CoPS (space group Pmn21); MS2 (remark: doubtful: it includes the strain energy of another functional's geometry); formation energy -0.69 eV/atom
ordered Mg₀.₂Zn₀.₈O (space group I4/mmm), +1.5% biaxial strain in the (100) plane, other dimensions held; r2SCAN; calculated smallest direct gap 2.837 eV [measured: Mg0.2Zn0.8O (alloy, Fm-3m): smallest direct gap 4.73 eV (film, abstract says band gap)]
CdMg₄SSe₄ (space group Imm2); r2SCAN; volume 26.0 Å³/atom
NaRuO₃ (space group P2₁/m); PBEsol; density of states within about 0.2 eV of the Fermi level 0.586 states/eV per atom; spin polarisation near the Fermi level 46.20 %; shear modulus (Hill average) 32.19 GPa; Young's modulus (Hill average) 84.09 GPa; largest spin moment on one atom 0.435 μB; Poisson's ratio (Hill average) 0.306
RaAlInTe4 (space group I222), -2.4% uniaxial strain along [100]; r2SCAN (remark: without LO-TO splitting); highest zone-center phonon 312 cm-1
GaBiCl₆ (space group P312); rVV10 (remark: without LO-TO splitting); highest zone-center phonon 256 cm-1
KAg₂Cu₃P₂ (space group R3̄m); r2SCAN (remark: without LO-TO splitting); highest zone-center phonon 385 cm-1
GeSi3 (space group Pmn21); PET-OMAD-S (machine-learned potential); mean lattice thermal conductivity at 300 K 47.73 W/(m K); mean lattice thermal conductivity at 300 K with a single isotope of each element 51.86 W/(m K) [measured: Si0.75Ge0.25 (alloy, amorphous): thermal conductivity 0.76 W/(m K) (298 K, sputtered film, out-of-plane)]
KAgO2 (space group C2/c), +0.5% biaxial strain in the (001) plane; PBEsol (remark: without LO-TO splitting); highest zone-center phonon 590 cm-1
In₃Ga₂AlAs₆ (space group P3m1); r2SCAN (remark: without LO-TO splitting); highest zone-center phonon 365 cm-1
PbGeTe4 (space group I422); optB86b-vdW (remark: doubtful: it includes the strain energy of another functional's geometry); energy of mixing from PbTe2 and GeTe2 in the I4/mcm structure 28.99 meV/atom
ScMo₅ (space group C2/m), at 3 GPa; HSE06; density of states within about 0.2 eV of the Fermi level 0.539 states/eV per atom